Calculations on TiO2 (space group Pbcn) (on the lattice of GeO2) with PET-OMat-S (machine-learned potential) yield a bulk modulus of 296 GPa. Experiment gives unstrained TiO2 (Pbcn) a bulk modulus of 206 GPa (quasi-hydrostatic compression in a laser-heated diamond anvil cell).
With PBE, we obtain for AlGa2As3 (space group P3m1) a bulk modulus of 63 GPa.
Calculations on ordered GaTe0.5Se0.5 (space group P6_3mc) with r2SCAN+rVV10 yield a bulk modulus of 29 GPa.
With SevenNet-0 (machine-learned potential), we obtain for MnTiZr (space group Imma) (remark: doubtful: it relaxed to a cell whose proportions differ from the given one's by over 8%) a bulk modulus of 150 GPa.
Calculations on Ti2WHfSi4 (space group Pm) with PET-MAD-S 1.6 (machine-learned potential) yield a bulk modulus of 164 GPa.
Calculations on rock-salt VN (space group Fm-3m) with PBE yield a bulk modulus of 319 GPa. In the lab, VN (Fm-3m) shows a bulk modulus of 267.7 GPa (film, from elastic constants measured by line-focus acoustic microscopy).
With PET-OMat-S (machine-learned potential), we obtain for MnRu (space group Pm-3m) a bulk modulus of 225 GPa.
Calculations on Ti3MoSi4 (space group Pm) with PET-OMat-S (machine-learned potential) yield a bulk modulus of 159 GPa.
With rev-vdW-DF2, we obtain for ReSSe (space group R3m) (on the lattice of HfSSe) a bulk modulus of 20 GPa.
With PBE+D3, we obtain for Ga2InAlSb4 (space group P3m1) a bulk modulus of 47 GPa.
Calculations on InS (space group P6_3/mmc) with LDA yield a bulk modulus of 35 GPa.
With PBEsol, we obtain for Sc3AlN4 (space group Cmmm) a bulk modulus of 220 GPa.